rhombohedral Al2O6SrZr (R32, rhombohedral); MACE-MPA-0 (machine-learned potential); atomic volume 10.5 Å³/atom
rhombohedral B4GaN3P2 (R3m, rhombohedral); PET-OMat-S (machine-learned potential); atomic volume 9.4 Å³/atom
Hf2Nb2WC5 (R3m), R3m order with 20% unlike pairs; DFT (PBEsol); atomic volume 11.3 Å³/atom
triclinic C18H4F4N4S4 (P-1, triclinic), at 4.5 GPa; r²SCAN+D3(BJ); atomic volume 10.1 Å³/atom [observed: C18H4F4N4S4 (P-1) at ambient pressure: volume 12.15 Å³/atom (93 K, diffraction)]
trigonal As2CaPd2Sc (P-3m1, trigonal); DFT (PBEsol); atomic volume 18.6 Å³/atom
B2 IrAl (Pm-3m), +1.5% biaxial strain in the (111) plane; HSE06 hybrid DFT; atomic volume 13.6 Å³/atom
monoclinic AlGaInSb3 (Cm, monoclinic), under uniaxial strain of -3% in the [001] direction; HSE06 hybrid DFT; atomic volume 30.6 Å³/atom
Cu2HgGeSe2Te2 (Amm2), +2.4% uniaxial strain along [100]; r2SCAN meta-GGA; atomic volume 26.1 Å³/atom
trigonal As2Mg2O8Sr (P-3, trigonal); AM05; atomic volume 16.0 Å³/atom
orthorhombic Ag2PdSe2 (Cmc21, orthorhombic); DFT (PBEsol); atomic volume 19.2 Å³/atom
tetragonal ordered Ag2Te0.5S2.5 (I4/m, tetragonal), at 2.5 GPa; r2SCAN meta-GGA; atomic volume 18.8 Å³/atom
triclinic C20H16Br2 (P-1, triclinic), under biaxial strain of +1.5% in the (001) plane; r²SCAN+D3(BJ); atomic volume 10.5 Å³/atom [observed: unstrained C20H16Br2 (P-1): volume 10.60 Å³/atom (133 K, diffraction)]
Au2Al2SeS3 (C2); PET-MAD-S 1.6 (machine-learned potential); atomic volume 21.6 Å³/atom
monoclinic Co2Pd8Pt (C2/m, monoclinic); MACE-MPA-0 (machine-learned potential); atomic volume 14.7 Å³/atom
tetragonal CeIn3Y2 (P4/mmm, tetragonal); PET-OMat-S (machine-learned potential); atomic volume 26.9 Å³/atom
trigonal Ge2Pt2Ru5Si2 (P3m1, trigonal), at 15 GPa; DFT (PBEsol); atomic volume 13.6 Å³/atom
Y2Zr2Rh3 (R-3m), +0.5% biaxial strain in the (0001) plane; r2SCAN meta-GGA; atomic volume 21.4 Å³/atom
orthorhombic cadmium aluminum oxide (Imma, orthorhombic), under biaxial strain of +4.5% in the (001) plane; HSE06 hybrid DFT; atomic volume 11.0 Å³/atom
LiC2S2 (C2/m); BLYP+D3; atomic volume 18.3 Å³/atom
B7P3As2Sb2 (R3m); PET-MAD-S 1.6 (machine-learned potential); atomic volume 14.0 Å³/atom
orthorhombic RuSiTi (Pnma, orthorhombic); r2SCAN meta-GGA; atomic volume 14.4 Å³/atom [observed: RuSiTi (Ima2): volume 14.16 Å³/atom (diffraction)]
tetragonal Ga4La2MnNi3 (P-4m2, tetragonal); r2SCAN meta-GGA; atomic volume 18.0 Å³/atom
tetragonal zirconium silicon sulfide (P4/nmm, tetragonal), under biaxial strain of -1% in the (110) plane; r2SCAN meta-GGA; atomic volume 16.8 Å³/atom [observed: unstrained ZrSiS (P4/nmm): volume 16.95 Å³/atom (diffraction)]
monoclinic Bi2O7Sr2 (C2/m, monoclinic); DFT (PBEsol); atomic volume 19.4 Å³/atom
rhombohedral C3Ge3Si4 (R3m, rhombohedral), under uniaxial strain of +4.5% in the [11-20] direction; r2SCAN meta-GGA; atomic volume 15.4 Å³/atom
Mg2AgF5 (Cmcm), +1% biaxial strain in the (001) plane; HISS+SOC; atomic volume 12.7 Å³/atom
monoclinic Bi2O2Se3Sr2 (C2/m, monoclinic), at 4 GPa; PET-OMAD-S (machine-learned potential); atomic volume 22.1 Å³/atom [observed: Bi2O2Se3Sr2 (P21/c) at ambient pressure: volume 24.33 Å³/atom (295 K, diffraction)]
cubic CuGeRh2 (Fm-3m, cubic); DFT (PBEsol); atomic volume 13.0 Å³/atom
orthorhombic ordered HgS0.2Te0.8 (Imm2, orthorhombic), under biaxial strain of +3% in the (010) plane; PET-OMAD-S (machine-learned potential); atomic volume 33.6 Å³/atom
monoclinic BaHg4Sb2 (C2/m, monoclinic); DFT (PBEsol); atomic volume 27.7 Å³/atom
cubic BGdPd3 (Pm-3m, cubic); LDA+U; atomic volume 15.2 Å³/atom [observed: volume 14.25 Å³/atom (diffraction)]
tetragonal CrCu3La2P4 (P-4m2, tetragonal); WC; atomic volume 16.6 Å³/atom